Crystal & Symmetry & Method & HISS-predicted energy gap [eV] & Calculated smallest vertical gap relative to the band gap Eg, both from HISS [eV] & expt. \\
\hline
BaZn2O3 & #36 & HISS & 4.38 & 0.00 & - \\
BaIn2Se4 & #70 & HISS & 3.04 & 0.00 & band gap = 2.62 eV (single crystal, 11 K, optical energy gap) \\
defect chalcopyrite CdAl2S4 & I-4 & HISS & 4.51 & 0.05 & band gap = 4.2 eV (tetragonal, approximate) \\
Rb2SiS3 & C2/m & HISS & 4.38 & 0.08 & - \\
chalcopyrite AgGaS2 & I-42d & HISS & 2.79 & 0.00 & band gap = 2.73 eV (direct) \\